Experimentally, CuSCN (rhombohedral beta-CuSCN, R3m) has a smallest direct gap of 3.84 eV (film, UV-vis absorption). BLYP predicts that orthorhombic CuSCN (copper thiocyanate) (space group Pbca) has a calculated lowest direct bandgap of 2.17 eV.
When Ba5Nb4O15 (P-3m1) is measured, the smallest direct gap is 3.9 eV (powder, diffuse reflectance). HISS gives Ba5Nb4O15 (space group P-3m1) (on the r2SCAN structure) a calculated lowest direct bandgap of 4.83 eV.
In the lab, UN (Fm-3m) shows a = 4.889 Å (polycrystal, 92.2% dense, X-ray diffraction). DFT (PBE) predicts that NaCl-type uranium mononitride has an a-axis length of 4.863 angstrom.
In experiments on Ba2BiInS5 (Cmc21), the volume is 27.36 Å³/atom (293 K, diffraction). revPBE+D3 predicts that Ba2BiInS5 (space group Cmc21) has an atomic volume of 27 Å^3/atom.
When Sb2S3 (Pnma) is measured, the refractive index is 4.46 (stibnite, at 589.3 nm, 293 K) and the size of the birefringence is 0.22 (stibnite, single crystal, at 656 nm, difference of two measured principal indices). DFT (PBE) gives stibnite (antimony(III) sulfide) (remark: of the electrons alone, at long wavelengths) a refractive index n of 3.32 and a birefringence of 1.05.
Experimentally, RhPb (P6/mmm) has a formation enthalpy of -33 kJ/mol, or -0.171 eV/atom (high-temperature direct synthesis calorimetry). HSE06, corrected for spin-orbit coupling predicts that CoSn-type RhPb has a ΔE<sub>f</sub> of -0.3 eV per atom.
Measurements on Cr2AlC (P63/mmc) find a longitudinal speed of sound of 8000 m/s (approximate, from two later studies), a transverse speed of sound of 4770 m/s (211 MAX phase) and a Debye temperature of 644 K (211 MAX phase, from elastic constants). DFT-LDA gives chromium aluminum carbide MAX phase a P-wave velocity of 8.59 km/s, a shear wave velocity of 5.19 km/s and a Debye temperature of 779 K.
optB86b-vdW gives orthorhombic ZrSi<sub>2</sub> (zirconium disilicide) (space group Cmcm) a B<sub>0</sub> of 129 GPa.
In the lab, Nb3Au (Pm-3n) shows a volume of 17.56 Å³/atom (diffraction). AM05 gives A15 Nb<sub>3</sub>Au an atomic volume of 17 Å^3/atom.
Experiment gives Sr4V2O4(Se2O5)(SeO3)4 (Fdd2) a = 12.158, b = 25.161 Å (single crystal, 296 K, single-crystal X-ray diffraction, on the paper's own axes). hybrid DFT (HSE06) predicts that orthorhombic Sr<sub>4</sub>V<sub>2</sub>O<sub>4</sub>(Se<sub>2</sub>O<sub>5</sub>)(SeO<sub>3</sub>)<sub>4</sub> (space group Fdd2) has an a-axis length of 12.134 angstrom, a unit-cell parameter b of 25.885 angstrom and a lattice constant c of 13.094 angstrom.
Experiment gives YPt (Pnma) a formation enthalpy of -208 kJ/mol (powder, direct synthesis calorimetry at 1473 K). hybrid DFT (HSE06) predicts that FeB-type YPt (space group Pnma) has a ΔE<sub>f</sub> of -1.4 eV per atom.
In the lab, OsS2 (Pa-3) shows a formation enthalpy of -147 kJ/mol. revPBE+D3 gives pyrite-type OsS2 (space group Pa-3) a ΔE<sub>f</sub> of -0.6 eV per atom.